DFT results

crystal	space group	system	method	remark	net magnetization [Bohr magnetons per atom]	experiment
L10 CoPt	#123	-	GGA-PBEsol	-	1.14	net moment = 1.2 μB/atom
K₂AgCrF₆	#225	-	GGA-PBEsol	-	0.30	-
La₂Co₂O₃Se₂	#139	ferromagnetic order	r²SCAN	-	0.67	-
Sr₂RuSnO₆	#87	ε_biax = +1.6% in the (001) plane	GGA-PBEsol	-	0.20	-
MnRhNiSn	#216	pressure: 20 GPa	DFT-LDA	-	0.98	MnRhNiSn (L2_1 Heusler, Fm-3m) at ambient pressure: saturation moment per atom = 1.01 μB
Y2FeGe4O12	P-1	-	PBE+U	-	0.21	-
MnFe₂Pt₃Ni₆	#25	-	GGA-PBEsol	-	1.19	-
Cu₂Br₃	#167	-	HSEsol	-	0.20	-
Fe₂PtNi	#47	ε_biax = -0.8% in the (010) plane	DFT-LDA	-	1.53	-
PbCrO₃	#221	at the lattice parameters of PbVO₃	GGA-PBEsol	-	0.40	-
MnCdC₂O₆	#148	-	HSE03	-	0.50	-
HfFe₂	#227	ferromagnetic order	r²SCAN	-	1.17	HfFe2 (Fd-3m): saturation moment per atom = 1.12 μB (4.2 K, saturation magnetization)
Ni₇SnO₁₂	#148	-	PBE+U	-	0.40	-
filled skutterudite NaFe₄Sb₁₂	-	ε_biax = +3% in the (001) plane	GGA-PBE	-	0.18	-
Sm2S3	Pnma	-	r²SCAN	-	2.00	-
BaVO2S	Pmm2	spins ferromagnetic	r2SCAN+rVV10	-	0.20	-
FePd	#194	-	DFT-LDA	-	1.56	FePd (alloy, Fm-3m): saturation moment per atom = 1.685 μB (magnetic induction)
NiFeSeTe	#25	-	rev-vdW-DF2	-	0.38	-
CaMnSnO₄	#74	uniaxially strained by +3% along [100]	DFT-LDA	-	0.69	-
BaLaCo₂O₆	#123	-	GGA-PBEsol	doubtful	0.43	saturation moment per atom = 0.3 μB (5 K, SQUID magnetometry)
RhCo₄Ni	#156	pressure: 4 GPa	GGA-PBEsol	-	1.26	-
Co₂NiSn₂S₂	#12	-	DFT-LDA	-	0.00	-
Bi₂TiAlO₆	#38	uniaxially strained by +2% along [010]	DFT-LDA	-	0.00	-
rutile MoO₂	-	-	GGA-PBE	-	0.65	-